compound & symmetry & case & functional & result & experiment \\
\hline
Ge2 Li2 Mg1 Sn1 & R3m, rhombohedral & +1.6% biaxial strain in the (0001) plane & PBE & lattice constant a 4.572 Å; lattice constant c 21.90 Å; density 3.796 g/cm³; mean distance to the nearest neighbour 2.696 Å; shortest distance from Sn to its first shell of neighbours 2.682 Å; longest distance from Sn to its first shell of neighbours 3.324 Å & - \\
C3 Hf1 Mo1 Ta1 & P$\bar{3}$m1, trigonal & at 15 GPa & r²SCAN & lattice constant a 3.131 Å; lattice constant c 15.26 Å; density 12.60 g/cm³; mean distance to the nearest neighbour 2.193 Å; shortest distance from C to its first shell of neighbours 2.148 Å; longest distance from C to its first shell of neighbours 2.273 Å & - \\
Mn3 Ru1 Sn4 & R3, rhombohedral & at 4 GPa & PBE & lattice constant a 7.246 Å; lattice constant c 8.926 Å; density 9.093 g/cm³; mean distance to the nearest neighbour 2.654 Å; mean distance from the Sn site to its 13 nearest neighbours 2.949 Å & - \\
bct Sn & I4/mmm, tetragonal & - & PBEsol & lattice constant a 3.898 Å; lattice constant c 3.430 Å; density 7.562 g/cm³; mean distance to the nearest neighbour 3.247 Å; shortest distance from Sn to another atom 3.247 Å & a = 3.182, c = 5.831 Å (diffraction); Sn (white tin, I41/amd): density 7.29 g/cm³ (288 K) \\
B1 CaSe & - & - & PBEsol & lattice constant a 5.876 Å; density 3.898 g/cm³; mean distance to the nearest neighbour 2.938 Å; shortest distance from Ca to its first shell of neighbours 2.938 Å; longest distance from Ca to its first shell of neighbours 2.938 Å & a = 5.91 Å (host lattice for dilute Eu2+ doping), density 3.806 g/cm³ \\
Hf1 O6 Sr2 Zr1 & Amm2, orthorhombic & - & PBE & lattice constant a 8.308 Å; lattice constant b 5.872 Å; lattice constant c 5.904 Å; density 6.237 g/cm³; mean distance to the nearest neighbour 2.184 Å; shortest distance from Zr to its first shell of neighbours 2.047 Å & - \\
K1 S2 Y1 & R$\bar{3}$m, rhombohedral & - & PBE & lattice constant a 4.048 Å; lattice constant c 22.06 Å; density 3.058 g/cm³; mean distance to the nearest neighbour 2.877 Å & a = 4.022, c = 21.884 Å (293 K, diffraction) \\
CoFe & R-3m & +0.75% uniaxial strain along [0001] & PBEsol & lattice constant a 2.483 Å; lattice constant c 12.17 Å; density 8.799 g/cm³; mean distance to the nearest neighbour 2.483 Å; shortest distance from Co to its first shell of neighbours 2.483 Å; longest distance from Co to its first shell of neighbours 2.484 Å & unstrained CoFe (phase not stated): density 8.3 g/cm³ (Permendur, nominal 50% Co) \\